First-principles data

We ran r²SCAN+rVV10 on rhombohedral Cs3Zr2Br9 (space group #160) and found that its density is 4.52 g/cm³, its energy above competing phases is 5 meV/atom and its cohesive energy is 3.83 eV/atom.
When rhombohedral Rb3Ru2O8 (space group #166) is calculated with DFT (r2SCAN), the volume is 18.5 Å³/atom.
When orthorhombic Al2Se3 (space group #33) is calculated with HSEsol, the volume is 24.5 Å³/atom. Experiment gives Al2Se3 (Cc) a volume of 24.63 Å³/atom (diffraction).
When orthorhombic SnSO4 (space group #20) is calculated with DFT (PBE), the density is 3.60 g/cm³, the energy above competing phases is 27 meV/atom and the cohesive energy is 4.45 eV/atom. Measurements on SnSO4 (Pnma) find a density of 4.15 g/cm³.